First-principles data

Within PBEsol, PbHg₂Se₂Te (Immm) is found to have a D_calc of 9.403 g/cm3, a mean distance to the closest neighbouring atom of 2.837 Å, a length of lattice vector a of 4.114 Å, a unit-cell edge length b of 6.243 Å, a unit cell dimension c of 12.29 Å and a ⟨d_NN⟩ (Pb site, 6-fold coordination) of 3.027 Å.

Within PBEsol, Ru₂NbTi (P4/mmm) is found to have an E_f of -0.5 eV atom⁻¹.

Within LDA, Co3NiGe4 (R3) (-1.6% biaxial strain in the (0001) plane) (remark: doubtful: the k-mesh, or the interpolation on it, may be too coarse) is found to have a density of states within about 0.2 eV of the Fermi energy of 0.426 states/eV per atom.

Within PBEsol, NaLi3H8N4 (C2) is found to have a volume of 9 Å3/atom.

cadmium(II) selenide (P6₃/mmc) was studied in PET-OMAD-S (machine-learned potential), where its volume equals 23 Å3/atom. In the lab, CdSe (P63mc) shows a volume of 28.05 Å³/atom (diffraction).

Within PBEsol, AlGaScN₃ (I4mm) (on the lattice of ScInAlN3) (remark: doubtful) is found to have a conduction-band effective mass of 0.29 m_e.

NaCl-type magnesium selenide was studied in r²SCAN, where its isotropic shear modulus μ (Hill approximation) equals 45.07 GPa, its Hill-averaged Young's modulus equals 110.5 GPa, its C11 equals 125.5 GPa, its C12 equals 37.94 GPa and its C44 equals 45.96 GPa.

ZnGdPO (R3̄m) was studied in r²SCAN, where its net magnetic moment μ equals 1.7 μB per atom.